First-principles data

compound, symmetry, theory, result, experiment
ZrTl2S3, P2_1/m, r²SCAN+rVV10, total magnetic moment per atom 0.00 μB per atom, -
ZnRuMg2, Fm-3m, r2SCAN meta-GGA, bulk modulus B 97 GPa, -
monoclinic Cu2SiS3, Cc, r2SCAN meta-GGA, D_calc 3.99 g/cc; cohesive energy 4.10 eV per atom, density 3.63 g/cm³ (low-temperature)
CaSiN2, I-42d, r2SCAN meta-GGA, atomic volume 12.0 Å³ per atom, "CaSiN2 (Pbca): volume 12.11 Å³/atom (150 K, diffraction)"